{"compound": "zinc sulfide (ZnS)", "space_group": "P3m1", "method": "DFT-r2SCAN", "axial thermal expansivity (1/a)(da/dT) at 300 K [ppm/K]": 6.0, "thermal expansion coefficient along the b axis at 300 K [ppm/K]": 6.0, "coefficient of thermal expansion (CTE) in the c direction at 300 K [ppm/K]": 7.0, "experimental value": "ZnS (P63mc): linear thermal expansion coefficient = 6.54 10⁻⁶/K (in the basal plane, 300 K, handbook value); ZnS (wurtzite, P63mc): linear thermal expansion coefficient = 4.4 10⁻⁶/K (along c, 298 K)"}
{"compound": "ScWN3", "space_group": "R3c", "method": "DFT-r2SCAN", "phonon cut-off frequency ν_max [cm-1]": 961, "mean vibrational frequency [cm-1]": 394, "ΘD from the first moment of the phonon DOS [K]": 757, "widest gap in the phonon density of states [cm-1]": 64, "vibrational zero-point energy [meV per atom]": 73.3, "isochoric specific heat capacity (298 K) [J/g·K]": 0.337}
{"compound": "ordered Cs2K0.5Li0.5GaF6", "space_group": "R-3m", "method": "DFT-r2SCAN", "maximum polar-mode LO frequency ωLO [cm-1]": 567}
{"compound": "Ba3AsN", "space_group": "C2/m", "method": "r2SCAN+SOC", "thermopower of the undoped material at 600 K assuming DOS-proportional scattering [μV K⁻¹]": 496, "thermopower of the undoped material at 900 K assuming DOS-proportional scattering [μV K⁻¹]": 275}
{"compound": "ordered MgHf0.5Zr0.5N2", "space_group": "P2/m", "method": "DFT-r2SCAN", "isochoric specific heat capacity (298 K) [J/g·K]": 0.405}
{"compound": "Ca2FeGaO5", "space_group": "Pnma", "method": "r2SCAN+U", "volume [Å³ per atom]": 12.3, "experimental value": "volume = 12.31 Å³/atom (diffraction)"}
{"compound": "alpha-Zr5Si4", "system": "absolute temperature 300 K", "method": "DFT-r2SCAN", "Λ_median of heat-carrying phonons [nm]": 85, "median heat-carrier speed [km s⁻¹]": 3.7, "κ-weighted median phonon relaxation time [ps]": 22}
{"compound": "Ag2As2O7", "space_group": "Fd-3m", "method": "DFT-r2SCAN", "remark": "without LO-TO splitting", "ω_max(Γ) [cm-1]": 777}
{"compound": "SrGaAsO", "space_group": "P6_3mc", "system": "absolute temperature 600 K", "method": "DFT-r2SCAN", "upper cut-off frequency enclosing 50% of the integrated spectral thermal conductivity κ(ω) [cm-1]": 69, "upper cut-off frequency enclosing 90% of the integrated spectral thermal conductivity κ(ω) [cm-1]": 142}
{"compound": "ordered Sr0.5Ca0.5F2", "space_group": "I4_1/amd", "system": "absolute temperature 600 K", "method": "DFT-r2SCAN", "Λ_median of heat-carrying phonons [nm]": 8.4, "median heat-carrier speed [km s⁻¹]": 2.9, "κ-weighted median phonon relaxation time [ps]": 2.5}
{"compound": "YScO2Se", "space_group": "P2_1/m", "system": "hole-type charge carriers", "method": "HSE06+SOC", "S at carrier concentration 1e+18 cm⁻³ and T = 300 K [μV K⁻¹]": 543, "S at carrier concentration 1e+19 cm⁻³ and T = 300 K [μV K⁻¹]": 346, "S at carrier concentration 1e+20 cm⁻³ and T = 300 K [μV K⁻¹]": 164, "S at carrier concentration 1e+21 cm⁻³ and T = 300 K [μV K⁻¹]": 41}
{"compound": "HgC4N2H4Cl2", "space_group": "Imma", "method": "r2SCAN+rVV10", "average second-order on-site IFC of Hg atoms [N/m]": 86, "average second-order on-site IFC of C atoms [N/m]": 820, "average second-order on-site IFC of N atoms [N/m]": 614, "average second-order on-site IFC of H atoms [N/m]": 232, "average second-order on-site IFC of Cl atoms [N/m]": 46}
{"compound": "NaCaLaH6", "space_group": "P3", "system": "absolute temperature 300 K", "method": "DFT-r2SCAN", "median heat-carrier speed in the most thermally conductive direction [km s⁻¹]": 2.3, "median τ of heat-carrying phonons along the κ_max direction [ps]": 2.2}
{"compound": "BaSrGaGeN", "space_group": "P2_1/m", "method": "HSE06+SOC", "undoped electrical conductivity over relaxation time along the third principal axis at 300 K [×10¹⁸ per Ω m s]": 0.00063, "undoped electrical conductivity over relaxation time along the third principal axis at 600 K [×10¹⁸ per Ω m s]": 0.062, "undoped electrical conductivity over relaxation time along the third principal axis at 900 K [×10¹⁸ per Ω m s]": 0.35}
{"compound": "ordered Sr0.25Ca0.75Te", "space_group": "Cmmm", "system": "negative charge carriers (e⁻)", "method": "HSE06+SOC", "S at carrier concentration 1e+18 cm⁻³ and T = 300 K [μV K⁻¹]": -479, "S at carrier concentration 1e+19 cm⁻³ and T = 300 K [μV K⁻¹]": -284, "S at carrier concentration 1e+20 cm⁻³ and T = 300 K [μV K⁻¹]": -112, "S at carrier concentration 1e+21 cm⁻³ and T = 300 K [μV K⁻¹]": -28}
{"compound": "InSbSe", "space_group": "Pm", "method": "HSE06+SOC", "intrinsic electrical conductivity divided by the relaxation time at 900 K [×10¹⁸ per Ω m s]": 0.0016}